First-principles data

| formula | symmetry | system | functional | theoretical band gap [eV] | lab value |
|---|---|---|---|---|---|
| Bi1 Mn2 O6 Sr1 | I4mm | -2.4% [100] uniaxial strain | r2SCAN | 0.00 | - |
| ordered Hf0.5Ti0.5Ge | P2_1/m | - | PBEsol+D3(BJ) | 0.00 | - |
| Nb7 Zr1 | P2/m | - | PBEsol | 0.00 | - |
| NiAs-type titanium(II) selenide | P6_3/mmc | - | LDA | 0.00 | - |
| Bi2 O4 Rb1 Tl1 | C2 | +1% [100] uniaxial strain | r2SCAN+D3(BJ) | 2.41 | - |
| zinc-blende GaP | F-43m | +1% uniaxial strain along [110] | GW (G0W0@PBE) | 2.00 | unstrained GaP (zincblende, F-43m): band gap = 2.25 eV (300 K) |
| Ge5 Pt1 W2 | P4/mmm | - | r2SCAN | 0.00 | - |
| CdZn2S3 | P3m1 | -2.4% biaxial strain in the (0001) plane | PBE0 | 3.08 | - |
| Cu3 Sc1 Se3 | R-3 | (0001) in-plane biaxial strain of +1.5% | r2SCAN | 1.10 | - |
| Sr2PbHfO6 | Fm-3m | - | r2SCAN | 3.19 | - |
| PdS2 (palladium disulfide) | Pbca | lattice fixed to that of PdSe2 | HSE06 | 0.00 | unstrained PdS2 (Pbca): band gap = 0.8 eV (powder, upper end of quoted experimental range 0.7-0.8 eV) |
| ZrTi3O8 | P-4m2 | - | r2SCAN | 2.49 | - |
| ordered InP0.4Sb0.6 | R3m | (11-20) in-plane biaxial strain of -2.25% | LDA | 0.00 | - |
| Ba2YTaO6 | P4/mmm | on the lattice of Ba2YBiO6 | HSEsol | 4.27 | unstrained Ba2YTaO6 (Fm-3m): band gap = 4.6 eV (powder, diffuse reflectance) |
| K3TaNb2O9 | Cm | - | HSE06@PBE | 3.87 | - |
| AlB3N4 | Pmm2 | at 1 GPa | HSE06@PBE | 3.78 | - |